compound & symmetry & case & functional & remark & maximum local spin moment [Bohr magnetons] & expt. \\
\hline
MnScF₅ & C2/c & - & optPBE-vdW & - & 4.560 & - \\
GdTaO4 & P2/c & (010) surface, 10.9 Å film & PBEsol & - & 6.864 & - \\
PdBaI₄O₁₂ & P1 & fluorine-on-oxygen substitution (site 4 of 12), 4.17% F-doped & r²SCAN & doubtful: the result may have an error that comes from the set-up or the analysis & 0.150 & - \\
Ru₂MgCaO₆ & P312 & - & HSE06 & not the ground state & 1.529 & - \\
NiAgSO₄F & P1̄ & - & PBEsol & - & 1.590 & - \\
barium hafnium sulfide & R3̄c & neutral barium-site vacancy, 30-atom simulation cell & LDA & - & 0.000 & - \\
PdFr₂H₆ & Fm3̄m & neutral hydrogen interstitial, 36-atom simulation cell & PBEsol & doubtful: two programs disagree under PBEsol & 0.817 & - \\
CrTl₂NaCl₆ & P3̄m1 & (112̄0) surface, 10.3-Å-thick slab & HSE06 & - & 2.883 & - \\
CoSrNa₂O₄ & I4̄ & (100) surface, 5.7-Å-thick slab & PBEsol & - & 1.827 & - \\
RuVO₃ & P1̄ & (010) surface, 8.5-Å-thick slab & HSE06 & doubtful: the run may have ended in a false, metastable or unconverged electronic or spin state & 1.511 & - \\
ScCrO3 & Pnma & - & r2SCAN+rVV10 & not the ground state & 2.519 & ordered moment = 2.7 μB (for Cr, 1.5 K, neutron powder diffraction) \\
VTa₂O₆ & C2/m & (010) surface, 7.4-Å-thick slab & PBEsol & - & 2.149 & - \\